Calculated properties

double perovskite Sr2NiTeO6 (space group C2/m) by HSE06 => mean atomic volume 12 Å³ per atom [measured: volume 12.33 Å³/atom (diffraction)]